Computed values

crystal, space group, system, method, remark, V/N [Å^3/atom], measured
InTe, Fm-3m, +2% uniaxial strain along [110], r2SCAN+D3(BJ), -, 29.5, unstrained InTe (Fm-3m): volume 29.22 Å³/atom (diffraction)
Al3 Co1 Ru4, P4/mmm, -, MACE-MPA-0 (machine-learned potential), not the ground state, 13.3, -
Pt2Zn, Fd-3m, -, PET-OMAD-S (machine-learned potential), -, 16.3, -
Ag1 Pt2 Sn4, R-3m, -, OFR2, -, 21.8, -
In1 Sc2 Se1, P63/mmc, -, r2SCAN+rVV10, -, 22.4, -
CO2-III, Cmce, -, r2SCAN+D4, -, 14.0, "CO2 (Pa-3): volume 14.82 Å³/atom (150 K, diffraction)"
C1 Ge4 Si1, P3m1, -2% isotropic strain within the (0001) plane, DFT-PBEsol, -, 17.9, -
Al1 Pd3, P63/mmc, -, OFR2, -, 14.3, -